First-principles data

Calculations on Br4 Hg1 Pb1 Tl2 in C2/m with DFT-HSE06 yield a volume of 36.7 Å³ per atom.

Calculations on C1 Si6 Sn1 in Pm (-2.25% biaxial strain in the (100) plane) with HISS yield a volume of 17.6 Å³ per atom.

Calculations on RbKSe6 in C2/m with DFT-r2SCAN yield a volume of 32.2 Å³ per atom.

With DFT (LDA), we obtain for Cs1 Ir1 S2 in R3m a volume of 21.1 Å³ per atom.

Calculations on W2MoSi6 in C222 with PET-OMAD-S (machine-learned potential) yield a volume of 13.3 Å³ per atom.

Experimentally, Ga2 O3 (C2/m) at ambient pressure has a volume of 10.44 Å³/atom (273 K, diffraction). With PET-OMat-S+D3(BJ) (machine-learned potential), we obtain for Ga2 O3 in R-3 (at 6 GPa) a volume of 10.0 Å³ per atom.

With rSCAN, we obtain for Sb1 Ta1 Zn2 in I-4m2 a volume of 16.9 Å³ per atom.

Calculations on Ba2SnTe3 in C2/m with DFT-PBEsol yield a volume of 38.3 Å³ per atom.